[r2SCAN] MgHg₆S₂Se₅ (R3m): density = 7.133 g/cm³, mean distance to the nearest neighbour = 2.607 Å, lattice constant a = 4.300 Å, lattice constant c = 73.57 Å, mean distance from the Mg site to its 4 nearest neighbours = 2.589 Å
[PBEsol] AlScBi₂O₆ (R3): volume = 12.2 Å³/atom
[LC-ωPBE] GaIn₃As₄ (P4̄m2), -0.75% biaxial strain parallel to (110): calculated smallest direct gap = 5.069 eV, energy relative to the unstrained cell = 1.028 meV/atom, mean in-plane stress, positive in tension = -0.870 GPa; vs experimental value: unstrained In0.75Ga0.25As (alloy, F-43m): band gap 0.57 eV (12 K, band-to-band photoluminescence peak)
[LDA] In3PSb2 (Imm2) (remark: without LO-TO splitting): top optical phonon = 311 cm-1
[LDA] Ag₃Ge (Pm3̄m): calculated band gap = 0.00 eV
[r²SCAN+SOC] PdAuAgSn2 (P3m1), on the lattice of PdAuCuSn2: density of states within about 0.2 eV of the Fermi level = 0.278 states/eV per atom
[MS0] LuCsSe₂ (P3̄m1): energy of formation = -1.76 eV/atom
[r2SCAN] Li₃Na₃H₄At₂ (C222): static permittivity = 14.6
[r2SCAN] LiAgAl2Te4 (I-4) (remark: without LO-TO splitting): top optical phonon = 327 cm-1
[r2SCAN] Ni₈CrV (P4/m) (remark: without LO-TO splitting): top optical phonon = 284 cm-1
[WC] Li₄OBr₂ (I4/mmm): calculated smallest direct gap = 4.621 eV
[r2SCAN] ZnMo₂Ti₃ (Cmmm): volume = 15.6 Å³/atom
[PBEsol] Ga3Al2Bi3Sb2 (C2), +0.8% biaxial strain in the (001) plane: calculated band gap = 0.00 eV
[HSE06] SrCdSi (I-4m2): bulk modulus = 47 GPa
[r2SCAN] ZnAuHf₄N₂ (P6̄m2): volume = 15.7 Å³/atom
[PBEsol] Al₃CuLu₂ (P3m1): density = 7.270 g/cm³, mean distance to the nearest neighbour = 2.684 Å, lattice constant a = 4.388 Å, lattice constant c = 6.773 Å, mean distance from the Lu site to its 14 nearest neighbours = 3.101 Å
[HSEsol] B₃P₂Sb (P3m1): calculated band gap = 0.50 eV
[MS2] MoGe (Pm3̄m): density of states within about 0.2 eV of the Fermi level = 1.208 states/eV per atom
[MS1] IrSi (P4/nmm): energy of formation = -0.31 eV/atom; vs experimental value: IrSi (Pnma): formation enthalpy -129 kJ/mol
[PBEsol] WTa₂SiC₄ (P3m1), +0.8% biaxial strain parallel to (0001): lowest optical phonon at the zone centre (negative if imaginary) = 54.48 cm⁻¹
[r2SCAN] KLiZrF6 (P312): calculated smallest direct gap = 7.870 eV
[r2SCAN] Zr3PdAu5Al3 (Imm2): mean distance from Pd to its 8 nearest neighbours = 2.846 Å
[PBEsol] TiAl₂CaO₆ (R3): shear modulus (Hill average) = 94.99 GPa, Young's modulus (Hill average) = 243.5 GPa, elastic constant C11 = 361.3 GPa, elastic constant C12 = 160.9 GPa, elastic constant C13 = 92.49 GPa
[N12] CuYOSe (P4/nmm): mean electron mass = 0.24 m_e